WSnS₂Se₂ (P2/m), under 1 GPa by rev-vdW-DF2 => D(E) averaged from about 0.2 eV below to about 0.2 eV above E_F 0.405 states/eV per atom
Al₄P₃N (P-43m) by DFT (PBE) => D_calc 2.518 g/cm³, ⟨d_NN⟩ 2.138 angstrom, a-axis length 5.213 angstrom, average Al-site bond length (first coordination sphere) 2.009 angstrom
ordered Hg₀.₅Cd₀.₅Se (P3m1), +3% shear deformation between [1-100] and [0001] by DFT (PBEsol) => ⟨d_NN⟩ 2.646 angstrom, minimum distance from Cd to its nearest neighbors 2.639 angstrom, maximum first-shell Cd–neighbour separation r_max 2.651 angstrom
quartz (SiO₂) (P3₂21), biaxially strained by +2% in the (0001) plane by DFT (PBEsol) (remark: without LO-TO splitting) => highest-frequency Γ mode without LO–TO splitting 1147 1/cm [experiment: unstrained SiO2 (P3221): highest zone-centre phonon = 1157 cm⁻¹ (1.5 K, infrared reflectivity fit)]
MgCo3O4 (Pm) by rigid-ion Morse (force field) => B_0 117 GPa
ZrBr4 (P2/c) by SevenNet-l3i5+D3(BJ) (machine-learned potential) => cell volume per atom 32.3 Å³ per atom
BaCaZr2O6 (P4/mmm) by DFT (PBEsol) => calculated smallest direct gap 3.211 eV
CdI2-type MgCl₂ by PBE+D4 => B_0 21 GPa
SnTi₂Pb₃O₉ (Pm), under uniaxial strain of +1.6% in the [010] direction by mBJ => calculated smallest direct gap 2.812 eV
MgGeSi₂N₄ (I-4), under 8 GPa by DFT (PBEsol) => D(E) averaged from about 0.2 eV below to about 0.2 eV above E_F 0.058 states/eV per atom
Cr3AlB4 (Pmmm) by SevenNet-l3i5 (machine-learned potential) => cell volume per atom 8.7 Å³ per atom [experiment: volume = 8.83 Å³/atom (diffraction)]
Ti₂CaPbO₆ (P4/mmm) by SCAN => calculated smallest direct gap 2.031 eV
WSSe, 2D sheet, -0.75% in-plane biaxial strain by hybrid DFT (HSE06) (remark: doubtful) => valence band maximum below the vacuum level 6.13 eV
In₂CS (R3m) by vdW-DF2 => elastic stiffness c44 15.33 GPa
MgS (P6₃mc), +3% biaxial strain parallel to (0001), zero out-of-plane strain by PET-MAD-S 1.6 (machine-learned potential) => strain energy 16.51 meV atom⁻¹, mean biaxial stress (tension positive) 3.674 GPa
ordered Cd₀.₂₅Zn₀.₂₅Hg₀.₅Te (P-42m), under uniaxial strain of +2% in the [001] direction by DFT (LDA) => strain energy 1.131 meV atom⁻¹, uniaxial stress (+ tensile, − compressive) 0.593 GPa
VTiO₄ (I-4m2), biaxially strained by -1% in the (110) plane by DFT (PBE) => strain along the (110) plane normal 1.055 %
zinc-blende AlSb by r2SCAN+D3(BJ)-ATM+SOC => calculated smallest direct gap 1.935 eV [experiment: smallest direct gap = 2.39 eV (zincblende, at zone centre, extrapolated to 0 K)]
NiCdO₂ (R-3m) by DFT (LDA) (remark: doubtful) => D(E) averaged from about 0.2 eV below to about 0.2 eV above E_F 0.145 states/eV per atom, spin polarization near E_F 23.91 %
Ga3AlO6 (Cm), +2.4% uniaxial strain along [100] by DFT (PBE) => effective mass of electrons 0.27 m₀
NaIO₂F₂ (Cmcm), biaxially strained by +2.4% in the (010) plane by DFT (PBEsol) => low-frequency dielectric constant 9.1
MoSeTe, 2D sheet by DFT (PBEsol) (remark: doubtful) => conduction band minimum below the vacuum level 4.82 eV
ordered Hf₀.₅Zr₀.₅O₂ (R-3m) by LAK => calculated energy band gap 4.01 eV
ordered Ga₀.₅In₁.₅O₃ (R3) by GW (G₀W₀@PBE) => calculated energy band gap 2.58 eV